Ag$_{2}$ZnSnTe$_{4}$ in I$\bar{4}$, tetragonal, (101) face by DFT-r2SCAN -> surface energy 0.28 J/m2
Zr$_{4}$SiC$_{3}$ in P6$_{3}$/mmc, hexagonal, neutral Si vacancy (V$_{\mathrm{Si}}$) by DFT-r2SCAN -> change of the net moment by a vacancy 0.00 μB
CuC$_{6}$O$_{4}$N$_{6}$H$_{4}$ in P2$_{1}$/c, monoclinic, (010) face by r2SCAN+rVV10 -> surface energy 0.20 J/m2
Ruddlesden–Popper Ba$_{3}$Zr$_{2}$O$_{7}$, interstitial Cl atom (Cl$_{\mathrm{i}}$) by DFT-r2SCAN (remark: with one O atom pushed out of its site, with the framework broken) -> binding energy of one added Cl atom -1.49 eV
Zr$_{2}$Ag in I4/mmm, tetragonal by DFT-r2SCAN -> volume 21.3 Å³/atom; vs lab value: volume 21.08 Å³/atom (diffraction)
Ta5Ga3N in P63/mcm by DFT-r2SCAN -> energy of formation -0.57 eV/atom
In$_{17}$ZrSe$_{27}$ in P1, triclinic by r2SCAN+rVV10 -> energy of formation -0.71 eV/atom
Zn5In2S8 in C2 by DD-RSH-CAM with spin-orbit coupling -> calculated excess of the least direct gap over the band gap by DD-RSH-CAM 0.00 eV
ZnInAlS4 in P21/m by DFT-HSE06 -> calculated band gap 3.27 eV
HgN3 in P21/c by DFT-HSE06 -> calculated least direct gap 3.14 eV, calculated band gap with spin-orbit coupling 3.02 eV
B1 calcium polonide by r2SCAN+rVV10 -> density 6.02 g/cm³, energy above competing phases -429 meV/atom, cohesive energy 3.96 eV/atom; vs lab value: density 6.04 g/cm³ (halite type)
Ba$_{2}$PbTeO$_{6}$ in C2/m, monoclinic by DFT-HSE06 -> volume 16.2 Å³/atom
Pb$_{3}$SnTe$_{4}$ in P4/mmm, tetragonal by DFT-HSE06 -> calculated band gap 0.65 eV
hexagonal dirubidium hexafluoromanganate, neutral Mn vacancy (V$_{\mathrm{Mn}}$), in the manganese-rich limit by r2SCAN+U -> defect formation energy 14.72 eV
AlS (aluminium monosulfide) in P6$_{3}$/mmc, hexagonal, (0001) face by DFT-r2SCAN -> surface energy 0.03 J/m2
LaAu4In2 in I4/mmm, (101) surface by DFT-r2SCAN -> work function 4.39 eV
Ag$_{2}$CuSbS$_{4}$ in I$\bar{4}$2m, tetragonal by DFT-r2SCAN -> energy of the cheapest swap of two unlike atoms -0.02 eV
InTe2 in Pnnm, (010) surface by r2SCAN+rVV10 -> work function 4.43 eV
LaRuGeH in P4/nmm, tetragonal by DFT-r2SCAN -> shear modulus 55 GPa, Young's modulus 136 GPa
Pt (platinum) in Fm$\bar{3}$m, cubic by DFT-r2SCAN -> calculated band gap 0.00 eV; vs lab value: band gap 0 eV (a metal, no gap)
Na$_{15}$Ba$_{12}$PdAs$_{16}$ in Cm, monoclinic by r2SCAN+rVV10 -> volume 27.3 Å³/atom
sinhalite (MgAlBO$_{4}$) by QSGW -> calculated band gap 11.50 eV
SrBiO2(NO3) in Cmcm, (131) surface by DFT-r2SCAN -> surface energy 0.45 J/m2
Pt$_{3}$Cd in Cmmm, orthorhombic, (100) face by DFT-r2SCAN -> surface energy 1.49 J/m2